Simulation summary

With LDA, we obtain for HfNbN2 [P4/mmm, tetragonal] a calculated band gap of 0.00 eV. Calculations on Fe5NiSnGe [Amm2] with PET-OMat-S (machine-learned potential) yield a formation energy per atom of -0.02 eV per atom. Calculations on VMoTe4 [P2/m] with rVV10 (remark: doubtful) yield a volume per atom of 26.5 Å3/atom. With PBEsol, we obtain for hcp Re [P63/mmc] a volume per atom of 14.6 Å3/atom. In the lab, it shows a volume of 14.71 Å³/atom (diffraction). With PBEsol, we obtain for Cs4HfGeCl12 [R-3m, rhombohedral] (remark: without LO-TO splitting) a highest-frequency Γ mode without LO–TO splitting of 322 cm-1. Calculations on Sr2H3I [P-3m1, trigonal] with PBE yield a lowest zone-center optical phonon frequency (negative if imaginary) of 67.12 cm-1, a mean electronic dielectric constant ε_∞ of 4.544, an orientationally averaged refractive index in the long-wavelength limit of 2.132 and a signed birefringence (n_ε − n_ω) of -0.052. With SevenNet-0 (machine-learned potential), we obtain for Nb4SiCN2 [C2/m, monoclinic] a lowest zone-center optical phonon frequency (negative if imaginary) of 97.17 cm-1. Calculations on Na3AsS4 [I-43m, cubic] with MACE-MPA-0+D3(BJ) (machine-learned potential) yield a volume per atom of 20.7 Å3/atom.